According to PBE+D3, titanite-type CaSi2O5 (C2/c, No. 15) has an orientation-averaged shear modulus G of 68.7 GPa, a polycrystalline elastic modulus E of 181 GPa, a ν_iso of 0.320, an elastic stiffness coefficient c11 of 256 GPa, an elastic stiffness coefficient c12 of 85.8 GPa and an elastic stiffness coefficient c13 of 88.7 GPa.
According to optB86b-vdW, ZrSiS (P4/nmm, No. 129) has an orientation-averaged shear modulus G of 94.0 GPa, a polycrystalline elastic modulus E of 229 GPa, a ν_iso of 0.217, an elastic stiffness coefficient c11 of 262 GPa, an elastic stiffness coefficient c12 of 76.1 GPa and an elastic stiffness coefficient c13 of 79.4 GPa.
According to HSE06+D3, δ-Ni2Si has an orientation-averaged shear modulus G of 85.0 GPa, a polycrystalline elastic modulus E of 227 GPa, a ν_iso of 0.337, an elastic stiffness coefficient c11 of 247 GPa, an elastic stiffness coefficient c12 of 192 GPa and an elastic stiffness coefficient c13 of 170 GPa. As measured, Ni2Si (Pnma) has a Young's modulus of 160.88 GPa.
At the BLYP level, scheelite-type HfGeO4 shows an orientation-averaged shear modulus G of 86.3 GPa, a polycrystalline elastic modulus E of 226 GPa, a ν_iso of 0.307, an elastic stiffness coefficient c11 of 380 GPa, an elastic stiffness coefficient c12 of 153 GPa and an elastic stiffness coefficient c13 of 118 GPa.
According to B3LYP, Be4Si2O7(OH)2 (Cmc21) has an orientation-averaged shear modulus G of 79.3 GPa, a polycrystalline elastic modulus E of 182 GPa, a ν_iso of 0.146, an elastic stiffness coefficient c11 of 249 GPa, an elastic stiffness coefficient c12 of 24.6 GPa and an elastic stiffness coefficient c13 of 32.0 GPa.
According to revTPSS, rock-salt LaS (Fm-3m) has an orientation-averaged shear modulus G of 40.8 GPa, a polycrystalline elastic modulus E of 106 GPa, a ν_iso of 0.293, an elastic stiffness coefficient c11 of 212 GPa, an elastic stiffness coefficient c12 of 21.8 GPa and an elastic stiffness coefficient c13 of 21.8 GPa.
At the PBEsol level, cubic PbCsCl3 shows an orientation-averaged shear modulus G of 10.0 GPa, a polycrystalline elastic modulus E of 26.4 GPa, a ν_iso of 0.322, an elastic stiffness coefficient c11 of 58.5 GPa, an elastic stiffness coefficient c12 of 8.0 GPa and an elastic stiffness coefficient c13 of 8.0 GPa. When it is measured, the shear modulus is 5.67 GPa (cubic perovskite, single crystal, 323 K, isotropic Hill average from single-crystal elastic constants, ultrasonic pulse) and the Poisson's ratio is 0.373 (cubic perovskite, 323 K, Hill average of single-crystal constants, pulse ultrasonic elastic constants).
At the revTPSS level, Ba (Im-3m, No. 229) shows an orientation-averaged shear modulus G of 5.96 GPa, a polycrystalline elastic modulus E of 14.5 GPa, a ν_iso of 0.219, an elastic stiffness coefficient c11 of 11.9 GPa, an elastic stiffness coefficient c12 of 7.0 GPa and an elastic stiffness coefficient c13 of 7.0 GPa. Measurements on Ba (Im-3m) find a shear modulus of 4.86 GPa, a Young's modulus of 12.8 GPa (bcc, 300 K, annealed), a Poisson's ratio of 0.28 (A2, 298 K), a C11 of 12.6 GPa (single crystal) and a C12 of 8 GPa (single crystal).
According to r2SCAN+D4, fcc Pt has an orientation-averaged shear modulus G of 53.3 GPa, a polycrystalline elastic modulus E of 150 GPa, a ν_iso of 0.411, an elastic stiffness coefficient c11 of 342 GPa, an elastic stiffness coefficient c12 of 250 GPa and an elastic stiffness coefficient c13 of 250 GPa. Measurements on it find a shear modulus of 60.9 GPa (annealed), a Young's modulus of 170 GPa (fcc, 293 K), a Poisson's ratio of 0.39 (fcc, 293 K), a C11 of 347 GPa (fcc) and a C12 of 250.7 GPa (single crystal, 300 K).
According to HSE06+D3, tetragonal YLiF4 has an orientation-averaged shear modulus G of 35.5 GPa, a polycrystalline elastic modulus E of 94.2 GPa, a ν_iso of 0.326, an elastic stiffness coefficient c11 of 132 GPa, an elastic stiffness coefficient c12 of 59.3 GPa and an elastic stiffness coefficient c13 of 66.4 GPa. When YLiF4 (I41/a) is measured, the shear modulus is 32 GPa, the Young's modulus is 75 GPa, the Poisson's ratio is 0.33 (laser rod material), the C11 is 121 GPa (ultrasonic), the C12 is 60.9 GPa (tetragonal, single crystal, 298 K) and the C13 is 52.6 GPa (single crystal).
According to r2SCAN, A15 Mo3Si has an orientation-averaged shear modulus G of 140 GPa, a polycrystalline elastic modulus E of 357 GPa, a ν_iso of 0.276, an elastic stiffness coefficient c11 of 498 GPa, an elastic stiffness coefficient c12 of 149 GPa and an elastic stiffness coefficient c13 of 149 GPa. In the lab, it shows a Young's modulus of 304.11 GPa and a C11 of 505 GPa (single crystal, nanoindentation).
At the optB88-vdW level, Mn3Sn intermetallic (P6_3/mmc, No. 194) shows an orientation-averaged shear modulus G of 49.7 GPa, a polycrystalline elastic modulus E of 130 GPa, a ν_iso of 0.310, an elastic stiffness coefficient c11 of 206 GPa, an elastic stiffness coefficient c12 of 83.2 GPa and an elastic stiffness coefficient c13 of 57.5 GPa. Experimentally, it has a C13 of 18.1 GPa (hexagonal kagome, antiferromagnetic, single crystal, 300 K, resonant ultrasound spectroscopy).
At the vdW-DF-cx level, Li2B4O7 (I4_1cd, No. 110) shows an orientation-averaged shear modulus G of 43.6 GPa, a polycrystalline elastic modulus E of 95.5 GPa, a ν_iso of 0.0956, an elastic stiffness coefficient c11 of 129 GPa, an elastic stiffness coefficient c12 of -6.1 GPa and an elastic stiffness coefficient c13 of 23.1 GPa. When it is measured, the C11 is 130.9 GPa (tetragonal), the C12 is 3.57 GPa (tetragonal (4mm), single crystal) and the C13 is 29.7 GPa (single crystal, 298 K).
According to r2SCAN+D4, szomolnokite (FeSO4·H2O) (C2/c) has an orientation-averaged shear modulus G of 25.5 GPa, a polycrystalline elastic modulus E of 66.4 GPa, a ν_iso of 0.299, an elastic stiffness coefficient c11 of 131 GPa, an elastic stiffness coefficient c12 of 61.9 GPa and an elastic stiffness coefficient c13 of 37.2 GPa.
According to LDA, Cr (Im-3m) has an orientation-averaged shear modulus G of 136 GPa, a polycrystalline elastic modulus E of 356 GPa, a ν_iso of 0.304, an elastic stiffness coefficient c11 of 571 GPa, an elastic stiffness coefficient c12 of 168 GPa and an elastic stiffness coefficient c13 of 168 GPa. In the lab, it shows a shear modulus of 110 GPa (298 K), a Young's modulus of 280 GPa, a Poisson's ratio of 0.21 (isotropic), a C11 of 339.8 GPa (bcc, 298 K) and a C12 of 66 GPa (single crystal).
At the HSE06 level, cubic perovskite MnTlCl3 (Pm-3m, No. 221) shows an orientation-averaged shear modulus G of 17.2 GPa, a polycrystalline elastic modulus E of 44.5 GPa, a ν_iso of 0.290, an elastic stiffness coefficient c11 of 60.6 GPa, an elastic stiffness coefficient c12 of 22.6 GPa and an elastic stiffness coefficient c13 of 22.6 GPa.
At the r2SCANh level, LiGdF4 (I41/a) shows an orientation-averaged shear modulus G of 32.5 GPa, a polycrystalline elastic modulus E of 86.4 GPa, a ν_iso of 0.331, an elastic stiffness coefficient c11 of 118 GPa, an elastic stiffness coefficient c12 of 57.6 GPa and an elastic stiffness coefficient c13 of 65.2 GPa.
According to optB86b-vdW, smithsonite (ZnCO3) (R-3c, No. 167) has an orientation-averaged shear modulus G of 54.6 GPa, a polycrystalline elastic modulus E of 143 GPa, a ν_iso of 0.313, an elastic stiffness coefficient c11 of 252 GPa, an elastic stiffness coefficient c12 of 112 GPa and an elastic stiffness coefficient c13 of 78.7 GPa.
At the vdW-DF3-opt2 level, layered perovskite Sr2RuO4 (I4/mmm) shows an orientation-averaged shear modulus G of 69.8 GPa, a polycrystalline elastic modulus E of 180 GPa, a ν_iso of 0.291, an elastic stiffness coefficient c11 of 260 GPa, an elastic stiffness coefficient c12 of 124 GPa and an elastic stiffness coefficient c13 of 72.3 GPa. As measured, Sr2RuO4 (I4/mmm) has a shear modulus of 66.79 GPa (single crystal, 295 K), a C11 of 232 GPa (single crystal, 300 K, resonant ultrasound spectroscopy), a C12 of 128 GPa (single crystal, 4 K, pulse-echo ultrasound) and a C13 of 85 GPa (tetragonal layered perovskite, single crystal, 4 K, resonant ultrasound spectroscopy).
According to RPBE, zincblende InAs has an orientation-averaged shear modulus G of 24.5 GPa, a polycrystalline elastic modulus E of 61.9 GPa, a ν_iso of 0.263, an elastic stiffness coefficient c11 of 65.4 GPa, an elastic stiffness coefficient c12 of 32.6 GPa and an elastic stiffness coefficient c13 of 32.6 GPa. When InAs (F-43m) is measured, the shear modulus is 28 GPa, the Young's modulus is 74 GPa, the Poisson's ratio is 0.28 (polycrystal), the C11 is 83.3 GPa (cubic, 298 K) and the C12 is 45.4 GPa (cubic, single crystal, 298 K).
At the r2SCAN+D4 level, Ni2YB2C (I4/mmm, No. 139) shows an orientation-averaged shear modulus G of 83.5 GPa, a polycrystalline elastic modulus E of 220 GPa, a ν_iso of 0.316, an elastic stiffness coefficient c11 of 307 GPa, an elastic stiffness coefficient c12 of 150 GPa and an elastic stiffness coefficient c13 of 147 GPa. In experiments on it, the C11 is 284 GPa (300 K, time of flight), the C12 is 145 GPa (300 K, time of flight) and the C13 is 125 GPa (single crystal, 300 K, resonant ultrasound spectroscopy).
At the rev-vdW-DF2 level, the dysprosium vanadium oxide DyVO4 (I4_1/amd, No. 141) shows an orientation-averaged shear modulus G of 51.6 GPa, a polycrystalline elastic modulus E of 138 GPa, a ν_iso of 0.334, an elastic stiffness coefficient c11 of 254 GPa, an elastic stiffness coefficient c12 of 49.3 GPa and an elastic stiffness coefficient c13 of 85.4 GPa. In experiments on it, the C11 is 242 GPa (tetragonal I4_1/amd, 298 K, Brillouin scattering) and the C12 is 50 GPa.
At the PBEsol level, α-GaAsO4 shows an orientation-averaged shear modulus G of 20.9 GPa, a polycrystalline elastic modulus E of 52.0 GPa, a ν_iso of 0.247, an elastic stiffness coefficient c11 of 49.9 GPa, an elastic stiffness coefficient c12 of 20.3 GPa and an elastic stiffness coefficient c13 of 22.0 GPa. In the lab, it shows a C11 of 59.32 GPa (single crystal, Brillouin spectroscopy) and a C12 of 21.1 GPa (single crystal, Brillouin spectroscopy).
According to r2SCAN, NaBrO3 (P213) has an orientation-averaged shear modulus G of 18.8 GPa, a polycrystalline elastic modulus E of 47.3 GPa, a ν_iso of 0.258, an elastic stiffness coefficient c11 of 62.5 GPa, an elastic stiffness coefficient c12 of 17.7 GPa and an elastic stiffness coefficient c13 of 17.7 GPa. In the lab, NaBrO3 (P213) shows a shear modulus of 16.68 GPa (cubic, single crystal, 298 K, Hill average of single-crystal constants, adiabatic, ultrasonic pulse), a Poisson's ratio of 0.265 (cubic, single crystal, 298 K, Hill average of single-crystal constants, adiabatic, ultrasonic pulse), a C11 of 55.6 GPa (single crystal) and a C12 of 19.1 GPa (cubic, single crystal, 298 K).
At the PBE level, skutterudite Fe4CeP12 shows an orientation-averaged shear modulus G of 133 GPa, a polycrystalline elastic modulus E of 312 GPa, a ν_iso of 0.175, an elastic stiffness coefficient c11 of 350 GPa, an elastic stiffness coefficient c12 of 65.5 GPa and an elastic stiffness coefficient c13 of 65.5 GPa.
At the OFR2 level, hcp Tm shows an orientation-averaged shear modulus G of 32.9 GPa, a polycrystalline elastic modulus E of 80.4 GPa, a ν_iso of 0.221, an elastic stiffness coefficient c11 of 94.2 GPa, an elastic stiffness coefficient c12 of 29.8 GPa and an elastic stiffness coefficient c13 of 22.2 GPa. Experimentally, it has a shear modulus of 30.5 GPa (hexagonal), a Young's modulus of 74 GPa (hcp, 300 K), a Poisson's ratio of 0.217 (hcp), a C11 of 92.5 GPa (ultrasonic velocities at room temperature) and a C12 of 33.5 GPa (ultrasonic velocities at room temperature).
According to PBEsol, the iron carbide Fe7C3 (Pnma, No. 62) has an orientation-averaged shear modulus G of 107 GPa, a polycrystalline elastic modulus E of 283 GPa, a ν_iso of 0.324, an elastic stiffness coefficient c11 of 387 GPa, an elastic stiffness coefficient c12 of 183 GPa and an elastic stiffness coefficient c13 of 194 GPa.
At the MS2 level, spinel Ga2ZnO4 shows an orientation-averaged shear modulus G of 80.9 GPa, a polycrystalline elastic modulus E of 212 GPa, a ν_iso of 0.313, an elastic stiffness coefficient c11 of 256 GPa, an elastic stiffness coefficient c12 of 155 GPa and an elastic stiffness coefficient c13 of 155 GPa. Experiment gives it a Young's modulus of 227 GPa (polycrystal).
According to MS2, AlB2-type ZrB2 (P6/mmm) has an orientation-averaged shear modulus G of 246 GPa, a polycrystalline elastic modulus E of 554 GPa, a ν_iso of 0.128, an elastic stiffness coefficient c11 of 597 GPa, an elastic stiffness coefficient c12 of 54.9 GPa and an elastic stiffness coefficient c13 of 126 GPa. Experiment gives it a shear modulus of 221 GPa, a Young's modulus of 490 GPa (ceramic, >95% dense), a Poisson's ratio of 0.144 (AlB2 type), a C11 of 567.8 GPa (single crystal, 300 K), a C12 of 56.9 GPa (single crystal, 300 K) and a C13 of 120.5 GPa (single crystal, 300 K).
At the r2SCAN+D4 level, rock-salt MgS (Fm-3m) shows an orientation-averaged shear modulus G of 59.4 GPa, a polycrystalline elastic modulus E of 143 GPa, a ν_iso of 0.207, an elastic stiffness coefficient c11 of 158 GPa, an elastic stiffness coefficient c12 of 43.7 GPa and an elastic stiffness coefficient c13 of 43.7 GPa.
According to r2SCAN, the palladium hydride PdH (Fm-3m, No. 225) has an orientation-averaged shear modulus G of 37.3 GPa, a polycrystalline elastic modulus E of 105 GPa, a ν_iso of 0.406, an elastic stiffness coefficient c11 of 209 GPa, an elastic stiffness coefficient c33 of 209 GPa and an elastic stiffness coefficient c44 of 63.3 GPa.
According to revTPSS, B1 SrTe has an orientation-averaged shear modulus G of 21.3 GPa, a polycrystalline elastic modulus E of 52.7 GPa, a ν_iso of 0.237, an elastic stiffness coefficient c11 of 81.1 GPa, an elastic stiffness coefficient c12 of 9.6 GPa and an elastic stiffness coefficient c13 of 9.6 GPa.